[hybrid DFT (HSE06)] Sn2GeS3 (space group C2/c), on the lattice of Sn2GeSe3: calculated band gap Eg = 0.4 eV
[hybrid DFT (HSE06)] YInTe2 (space group Cccm): calculated band gap Eg = 0.0 eV
[LDA (VWN)] hcp Ar (space group P63/mmc): calculated band gap Eg = 8.1 eV; vs experiment: Ar (fcc, Fm-3m): band gap 14.15 eV
[WC] FeCSi (space group C2/m), spins ferromagnetic: calculated band gap Eg = 0.0 eV
[OFR2] CoWGe (space group Pnma): calculated band gap Eg = 0.0 eV
[hybrid DFT (HSE06)] Be3Hg3SeTe5 (space group P3m1): calculated band gap Eg = 0.5 eV
[DFT (PBEsol)] GaHg2LiTe4 (space group I-4): calculated band gap Eg = 0.5 eV
[DFT (r2SCAN)] CuPbH6 (space group R-3m): calculated band gap Eg = 0.0 eV
[DFT (r2SCAN)] In2Ni2Co2CdMg (space group P-4m2), at 6 GPa: calculated band gap Eg = 0.0 eV
[DD-RSH-CAM] H3PO4 (space group Cm), at 2 GPa: calculated band gap Eg = 11.0 eV
[DFT (r2SCAN)] Pt4SmBa (space group F-43m): calculated band gap Eg = 0.0 eV
[evGW0@r2SCAN] Ti2PbBaO6 (space group Pmm2): calculated band gap Eg = 4.4 eV
[rev-vdW-DF2] MnTiTe4 (space group P-3m1), -1.5% biaxial strain in the (0001) plane: calculated band gap Eg = 0.0 eV
[DFT-LDA] SiGe7 (space group P-4m2), at 6 GPa: calculated band gap Eg = 0.3 eV
[hybrid DFT (HSE06)] Ba2Zn2GeSn (space group P-6m2), -3% uniaxial strain along [0001]: calculated band gap Eg = 0.0 eV
[DFT (r2SCAN)] SnLa2SrO6 (space group R-3), on the lattice of CaLa2SnO6: calculated band gap Eg = 4.9 eV
[DFT (r2SCAN)] ScZr4TiGe4 (space group P4/m), on the lattice of ScZr4TiSi4: calculated band gap Eg = 0.0 eV
[PBEsol+DMFT] Cs2CaMn2Te4 (space group C2/m), on the lattice of Cs2CaCd2Te4: calculated band gap Eg = 2.5 eV
[hybrid DFT (HSE06)] Sc4BiSe3 (space group Pmmm), +2.4% uniaxial strain along [010]: calculated band gap Eg = 0.0 eV
[r2SCAN+SOC] TaZrSr2O6 (space group Fm-3m), -1.5% uniaxial strain along [110], other dimensions held: calculated band gap Eg = 0.0 eV
[r2SCAN+SOC] Sc2AsTe (space group R-3m), +2% uniaxial strain along [11-20]: calculated band gap Eg = 0.0 eV
[PBEsol+DMFT] Cr2Te (space group Cmcm): calculated band gap Eg = 0.0 eV
[DFT-LDA] Pt4CaO8 (space group R-3m): calculated band gap Eg = 0.0 eV
[hybrid DFT (HSE06)] SnZrHfSe6 (space group P312): calculated band gap Eg = 0.5 eV
[DFT (r2SCAN)] Ga2HgO2Se2 (space group P1): calculated band gap Eg = 0.8 eV
[PBEsol+D3] Ga3Ca3Si2SbO14 (space group P321): calculated band gap Eg = 3.6 eV
[DFT (PBEsol)] Gd2YMn4Sn4 (space group Immm) (remark: not the ground state): calculated band gap Eg = 0.0 eV
[rev-vdW-DF2+SOC] Lu2GeBr2 (space group P-3m1): calculated band gap Eg = 0.0 eV
[DFT (PBEsol)] KLaS2 (space group R-3m): calculated band gap Eg = 2.5 eV; vs experiment: KLaS2 (R-3m): optical gap 3.82 eV (at room temperature, from the photoluminescence excitation spectrum, on a lightly Eu-doped single crystal)
[evGW0@PBEsol] Al2Ga3P4Sb (space group Imm2), +1.5% biaxial strain in the (001) plane: calculated band gap Eg = 1.4 eV
[hybrid DFT (HSE06)] HgCd3Te4 (space group Pc): calculated band gap Eg = 1.0 eV; vs experiment: Cd0.75Hg0.25Te (alloy, F-43m): optical gap 1.15 eV (film, electrodeposited as x = 0.72, annealed at 300 C with Hg loss, optical absorption)
[r2SCAN50] Zn2HgSSe2 (space group Cmc21): calculated band gap Eg = 4.3 eV